Computed values

W2MoS5Se (Cm, monoclinic) by GFN1-xTB (tight binding) (remark: doubtful: it relaxed to a cell whose proportions differ from the given one's by over 8%) → volume per atom 17.4 A^3/atom
HfZr3I8 (R3m, rhombohedral) by SevenNet-0+D3(BJ) (machine-learned potential) → volume per atom 31.5 A^3/atom
Pb2HfTiO6 (Imm2), at 8 GPa by MS0 → volume per atom 13.4 A^3/atom
Heusler LuCu2In by LDA → volume per atom 16.2 A^3/atom [observed: volume 17.24 Å³/atom (diffraction)]
In6GaNAs6 (R3m, rhombohedral) by GGA-PBEsol → volume per atom 25.8 A^3/atom
Ba4Pt4Zn3Cd (Imm2, orthorhombic) by PET-MAD-S 1.6 (machine-learned potential) → volume per atom 26.5 A^3/atom
K2AcSbSe4 (P2/m) by PET-OMat-S (machine-learned potential) → volume per atom 32.8 A^3/atom
In4AlAsSb4 (R3m) by HSE → volume per atom 32.5 A^3/atom
CdHg2ZnS4 (I-42m, tetragonal) by PET-OMAD-S (machine-learned potential) → volume per atom 23.5 A^3/atom
Nb3Au2 (I4/mmm, tetragonal) by HSE → volume per atom 17.5 A^3/atom [observed: volume 17.34 Å³/atom (diffraction)]
LaCuTe (P4/nmm, tetragonal) by HISS → volume per atom 28.4 A^3/atom
Sr2AsBr (R-3m, rhombohedral), biaxial ε∥ = +1.2%, (0001) plane by WC → volume per atom 32.5 A^3/atom